Formula; Space group; Theory; Electronic permittivity by r2SCAN; experimental value
petzite AuAg₃Te₂; -; r2SCAN; 16.81; -
kesterite-type CZTS; -; r2SCAN; 9.28; electronic permittivity = 7 (room-temperature ellipsometry)
InBiS₃; P2₁/m; r2SCAN; 8.98; -
SnTi₃O₈; Cmmm; r2SCAN; 6.09; -
Bi₂OS₂; P4/nmm; r2SCAN; 14.00; -
bromotrifluoromethane; Cmc2₁; r2SCAN; 2.19; -
In₄Sc₂O₉; P-3c1; r2SCAN; 4.33; -
Mg₂TiSnS₆O₂₄; R3; r2SCAN; 2.74; -